Simulation summary

| crystal | space group | theory | mean atomic volume [Å3/atom] | lab value |
|---|---|---|---|---|
| scandium mononitride | P$\bar{6}$m2 | GGA-PBEsol | 11.5 | ScN (Fm-3m): volume = 11.39 Å³/atom (diffraction) |
| Co4HfZrSi4 | C2/m | MACE-MPA-0 (machine-learned potential) | 13.5 | - |